## Nb₂CP MAX phase
r²SCAN results
mean atomic volume: 13.7 Å³/atom

## monoclinic Ba₂PtIn (No. 8)
r2SCAN+rVV10 results
mean atomic volume: 40.7 Å³/atom

## BP₁₋ₓAsₓ (x = 0.631) (No. 216), random substitutional alloy
r²SCAN results
mean atomic volume: 12.9 Å³/atom

## Cs3AsS4 (Pnma)
r2SCAN+rVV10 results
mean atomic volume: 33.9 Å³/atom

## α-quartz silicon(IV) oxide
r²SCAN results
mean atomic volume: 12.6 Å³/atom
experiment: volume 12.58 Å³/atom (diffraction)

## CuAlTe1.25S0.75 (I-42d), random alloy
r2SCAN+rVV10 results
mean atomic volume: 23.4 Å³/atom

## Ca0.5Sr1.5N (R-3m), random alloy
r2SCAN+rVV10 results
mean atomic volume: 27.9 Å³/atom

## monoclinic PdSnTe₄ (No. 10)
r2SCAN+rVV10 results
mean atomic volume: 27.4 Å³/atom

## monoclinic KTlPbO₂ (No. 12)
r2SCAN+rVV10 results
mean atomic volume: 22.9 Å³/atom

## Hf₂.₅Sc₂.₅Ga₃ (No. 193), random substitutional alloy
r²SCAN results
remark: The cell didn't keep the structure that is given, since the atoms of one kind of site moved 0.18 Å together, so its values are those of a distorted form
mean atomic volume: 20.1 Å³/atom

## FeₓCo₁₋ₓSi (x = 0.25) (No. 198), random substitutional alloy
r²SCAN results
mean atomic volume: 10.6 Å³/atom

## trigonal Y₂P (No. 164)
r2SCAN+rVV10 results
mean atomic volume: 27.8 Å³/atom

## YTi4N6 (Cmcm)
r²SCAN results
mean atomic volume: 10.5 Å³/atom

## orthorhombic ordered CdSe₀.₇₅S₀.₂₅ (No. 31)
r2SCAN+rVV10 results
mean atomic volume: 27.5 Å³/atom

## InN0.932Sb0.068 (P63mc), random alloy
r²SCAN results
mean atomic volume: 16.5 Å³/atom

## ZrₓHf₁₋ₓGe₂ (x = 0.25) (No. 63), random substitutional alloy
r²SCAN results
mean atomic volume: 17.9 Å³/atom

## trirutile-type nickel tantalate
r2SCAN+U results
mean atomic volume: 11.3 Å³/atom
experiment: volume 11.33 Å³/atom (diffraction)

## RbCd3Br7 (C2/m)
r2SCAN+rVV10 results
mean atomic volume: 30.0 Å³/atom

## Ta2PtSe2S4 (C2/m)
r2SCAN+rVV10 results
mean atomic volume: 20.4 Å³/atom

## Ti₀.₇₅Ta₂.₂₅AlC₂ (No. 194), random substitutional alloy
r²SCAN results
mean atomic volume: 13.1 Å³/atom

## CdₓMg₁₋ₓSiAs₂ (x = 0.25) (No. 122), random substitutional alloy
r²SCAN results
mean atomic volume: 23.5 Å³/atom

## Ti₂ZnC MAX phase
r²SCAN results
mean atomic volume: 13.7 Å³/atom

## orthorhombic Ba₆Au₂Al (No. 69)
r2SCAN+rVV10 results
mean atomic volume: 42.0 Å³/atom

## triclinic bismuth orthoniobate
r²SCAN results
mean atomic volume: 13.8 Å³/atom
experiment: volume 13.55 Å³/atom (diffraction)

## rhombohedral Ta₂Mo₂O₁₁ (No. 166)
r2SCAN+rVV10 results
mean atomic volume: 15.2 Å³/atom

## rhombohedral Sc₈C₄N (No. 166)
r²SCAN results
mean atomic volume: 15.8 Å³/atom

## Mn2Se3S (Pm)
r2SCAN+rVV10 results
mean atomic volume: 20.2 Å³/atom

## Cu₂ZrIn₀.₂₅Al₀.₇₅ (No. 225), random substitutional alloy
r²SCAN results
mean atomic volume: 15.3 Å³/atom

## monoclinic In₂VF₆ (No. 14)
r²SCAN results
mean atomic volume: 17.0 Å³/atom

## GeTe₁₋ₓSeₓ (x = 0.067) (No. 160), random substitutional alloy
r2SCAN+rVV10 results
mean atomic volume: 26.9 Å³/atom

## tetragonal Sr₄Hf₃O₁₀ (No. 139)
r²SCAN results
mean atomic volume: 14.5 Å³/atom

## monoclinic WO(SO₄)₂ (No. 14)
r2SCAN+rVV10 results
mean atomic volume: 13.4 Å³/atom
experiment: volume 13.77 Å³/atom (153 K, diffraction)